DFT results

We ran rVV10 on Ti₂TaCu₆ in P6/mmm (at 4.5 GPa) and found that its density of states within about 0.2 eV of the Fermi level is 0.499 states/eV per atom.
In the lab, PuPd3 (Pm-3m) shows a band gap of 0 eV (a metal, no gap). We ran DFT-PBEsol on L12 PuPd₃ (remark: not the ground state) and found that its theoretical band gap is 0.0 eV.
When FeSb₂O₆ in P4₂/mnm is calculated with DFT-r2SCAN, the volume is 11 Å³ per atom.
We ran DFT-r2SCAN on FeCo₂Pt₅ in Cmmm and found that its net moment is 1.2 μB per atom.
We ran rev-vdW-DF2 on Ti15Al6Bi2As in Fmmm (on the lattice of Ti15In6Bi2As) and found that its density of states within about 0.4 eV of the Fermi level is 1.029 states/eV per atom.
We ran r2SCAN+rVV10 on Pb₃CdS₄ in Amm2 and found that its hole mass (harmonic mean over directions) is 0.250 m_e.
We ran PET-OMAD-S (machine-learned potential) on Ag9Al5Zn in R3 and found that its lowest optical phonon at the zone centre (negative if imaginary) is -33.80 cm⁻¹.
When CoTi2Cu2 in P-3m1 is calculated with EAM (force field), the lowest optical phonon at the zone centre (negative if imaginary) is 65.17 cm⁻¹.